Computed values

trigonal TaNbN2 in P-3m1, +0.75% biaxial strain in the (11-20) plane by PET-OMat-S (machine-learned potential) => E_strained − E_unstrained 2.439 meV per atom, average in-plane normal stress (+ tensile, − compressive) 4.726 GPa
Y3FeIn5 in P-62m by PBEsol (remark: not the ground state) => volume 23 Å3/atom
cubic La3CdO4 in Pm-3m by r2SCAN => density of states N(E) averaged over approximately EF ± 0.4 eV 0.366 states/eV per atom, arithmetic mean of the Voigt and Reuss shear moduli 41.04 GPa, E_Hill 110.5 GPa, polycrystalline Poisson's ratio ν (Hill average) 0.346, longitudinal sound speed in the polycrystalline material 4.880 km s⁻¹, transverse wave speed cT in a polycrystalline solid 2.368 km s⁻¹
orthorhombic HfNb2MoAs4 in Pmm2, on the lattice of TaNb2MoAs4 by LDA (remark: doubtful: the average over energy may be far from the value at the Fermi level itself, and can even change the other way) => density of states N(E) averaged over approximately EF ± 0.2 eV 0.323 states/eV per atom
FeIr7 in Fm-3m by r2SCAN (remark: not the ground state) => density of states N(E) averaged over approximately EF ± 0.2 eV 0.710 states/eV per atom, spin polarization around the Fermi energy -1.17 %, largest atomic spin magnetic moment 3.458 μ_B
trigonal MgLaNi2Ga2 in P-3m1 by r2SCAN => volume 18 Å3/atom
monoclinic Pd4In3Sn3 in P2/c by PBEsol => heat of formation -0.4 eV/atom
orthorhombic IrGe in Pnma by HSE06 => density of states N(E) averaged over approximately EF ± 0.2 eV 0.394 states/eV per atom
Ag2CdGeTe3S in Cm, Cm order with 67% unlike pairs by GW (G₀W₀@HSE06) => calculated Eg 0.7 eV
Mg2Zn3S5 in Imm2, +1% uniaxial strain along [010], other dimensions held by PBEsol => hole conductivity effective mass (directional harmonic mean) 0.490 m₀, E_strained − E_unstrained 0.607 meV per atom, uniaxial normal stress (compression negative) 1.114 GPa
Tl2GeBr3Cl2I in Cm, on the lattice of Cs2GeBr3Cl2I by r2SCAN => calculated Eg 1.1 eV
monoclinic Pb2CuWO6 in C2/m by r2SCAN => largest atomic spin magnetic moment 0.704 μ_B
Al4Si3GeO14 in R-3m by evGW@r2SCAN => calculated minimum direct band gap 6.429 eV, median optical excitation energy 15.83 eV
BiTe in Fm-3m by OFR2 => heat of formation -0.1 eV/atom [measured: BiTe (P-3m1): formation enthalpy -34 kJ/mol (298 K, EMF of concentration cells)]
δ-AuSn in P63/mmc, +2% biaxial strain in the (0001) plane by r2SCAN => volume 24 Å3/atom [measured: unstrained AuSn (P63/mmc): volume 22.35 Å³/atom (diffraction)]
rhombohedral Pb2SSe in R3m by optPBE-vdW => average electron effective mass 0.31 m₀
CoIr3 in Pm-3m, -2.4% biaxial strain in the (001) plane by r2SCAN+rVV10 => calculated Eg 0.0 eV
NbMnAs in P-62m by HSE06 (remark: not the ground state) => density of states N(E) averaged over approximately EF ± 0.2 eV 0.405 states/eV per atom, spin polarization around the Fermi energy -22.82 %, largest atomic spin magnetic moment 3.689 μ_B
rhombohedral CuNbN2 in R-3m by r2SCAN => calculated minimum direct band gap 0.777 eV
rhombohedral C4F6 in R-3m, at 1.5 GPa by r2SCAN+D3(BJ) => volume 12 Å3/atom
cubic Ag3Sn in Fm-3m, on the lattice of Pd3Sn by HSE06 => calculated Eg 0.0 eV [measured: unstrained Ag3Sn (Pmmn): band gap 0 eV (a metal, no gap)]
tetragonal Fe4PtPd3 in P4/mmm by r2SCAN => volume 14 Å3/atom
tetragonal ScVFe2C in P4/mmm by r2SCAN (remark: doubtful: a missing or small moment may come from starting with too little spin, or none) => heat of formation 0.1 eV/atom
nantokite (CuCl) by PET-MAD-S 1.6 (machine-learned potential) => bulk elastic modulus 61 GPa [measured: bulk modulus 39.3 GPa (sphalerite)]